{"compound": "FeRuCo2Ni2", "space_group": "Pm", "system": "+1% uniaxial strain along [010]", "method": "PET-OMat-S (machine-learned potential)", "volume per atom [Å³ per atom]": 11.6}
{"compound": "orthorhombic Si5C3Ge2", "space_group": "Imm2, no. 44", "system": "+1% strain applied along the [001] axis", "method": "DFT-PBE", "volume per atom [Å³ per atom]": 13.7}
{"compound": "trigonal CrMoN2", "space_group": "P-3m1, no. 164", "system": "(10-10)-plane biaxial strain: +1%", "method": "MACE-MPA-0 (machine-learned potential)", "volume per atom [Å³ per atom]": 9.4}
{"compound": "KTiOSe", "space_group": "Pmm2", "system": "-1.5% biaxial strain in the (100) plane", "method": "DFT-PBEsol", "volume per atom [Å³ per atom]": 22.6}
{"compound": "C15 CaAl2", "space_group": "Fd-3m", "method": "rev-vdW-DF2", "volume per atom [Å³ per atom]": 21.4, "measured": "volume 21.49 Å³/atom (diffraction)"}
{"compound": "tetragonal SiO2", "space_group": "I41/amd, no. 141", "system": "-0.8% strain applied along the [100] axis", "method": "DFT-PBEsol", "volume per atom [Å³ per atom]": 8.6, "measured": "unstrained SiO2 (P3221): volume 12.55 Å³/atom (diffraction)"}
{"compound": "rhombohedral ordered Cd0.2Zn0.8S", "space_group": "R3m, no. 160", "system": "+1% strain applied along the [0001] axis", "method": "Stillinger-Weber (force field)", "volume per atom [Å³ per atom]": 20.8}
{"compound": "SiPbN2F2", "space_group": "Cmmm", "system": "at 5 GPa", "method": "DFT-PBEsol", "volume per atom [Å³ per atom]": 11.3}
{"compound": "monoclinic ordered Mg0.25Cd0.5Hg0.25Te", "space_group": "Cm, no. 8", "system": "-2.4% strain applied along the [001] axis", "method": "WC", "volume per atom [Å³ per atom]": 34.2}
{"compound": "monoclinic ordered Hf0.5Zr0.25Ti0.25N", "space_group": "P2/m, no. 10", "method": "LAK", "volume per atom [Å³ per atom]": 11.5}
{"compound": "monoclinic InAl5N6", "space_group": "Cm, no. 8", "system": "-1.5% strain applied along the [100] axis", "method": "PET-OMAD-S (machine-learned potential)", "volume per atom [Å³ per atom]": 11.1}
{"compound": "GaSc2N3", "space_group": "P-3m1", "method": "DFT-r2SCAN", "volume per atom [Å³ per atom]": 10.8}
{"compound": "hexagonal ZnTe", "space_group": "P63mc, no. 186", "method": "DFT-r2SCAN", "volume per atom [Å³ per atom]": 28.3, "measured": "ZnTe (F-43m): volume 28.08 Å³/atom (diffraction)"}
{"compound": "LuLaRu6Si4", "space_group": "P6/mmm", "system": "-3% biaxial strain in the (0001) plane", "method": "PET-OMAD-S (machine-learned potential)", "volume per atom [Å³ per atom]": 15.5}
{"compound": "tetragonal ordered Ga0.25Al0.75Sb", "space_group": "P-4m2, no. 115", "method": "DFT (LDA)", "volume per atom [Å³ per atom]": 28.6}
{"compound": "rhombohedral Cr3SnN", "space_group": "R-3m, no. 166", "method": "DFT-PBE", "volume per atom [Å³ per atom]": 12.4}
{"compound": "rhombohedral LaY3O6", "space_group": "R3, no. 146", "system": "(0001)-plane biaxial strain: -0.5%", "method": "DFT-PBEsol", "volume per atom [Å³ per atom]": 14.8}
{"compound": "Zr8CN7", "space_group": "C2/m", "system": "+3.6% uniaxial strain along [100]", "method": "PET-MAD-S 1.6 (machine-learned potential)", "volume per atom [Å³ per atom]": 12.5}
{"compound": "monoclinic WRu3O8", "space_group": "C2/m, no. 12", "method": "DFT-PBEsol", "volume per atom [Å³ per atom]": 10.6}
{"compound": "orthorhombic W3S8", "space_group": "Cmmm, no. 65", "method": "DFT-PBE", "volume per atom [Å³ per atom]": 20.8}
{"compound": "orthorhombic ordered In0.5Al0.5As0.5P0.5", "space_group": "Pmm2, no. 25", "method": "DFT-PBE", "volume per atom [Å³ per atom]": 24.8}
{"compound": "monoclinic In2YAl3N6", "space_group": "Cm, no. 8", "method": "DFT-PBEsol", "volume per atom [Å³ per atom]": 13.1}
{"compound": "rhombohedral Li2IrReO6", "space_group": "R3, no. 146", "method": "DFT-PBEsol", "volume per atom [Å³ per atom]": 9.9}
{"compound": "YRh3C", "space_group": "Pm-3m", "method": "DFT-PBE", "volume per atom [Å³ per atom]": 14.5}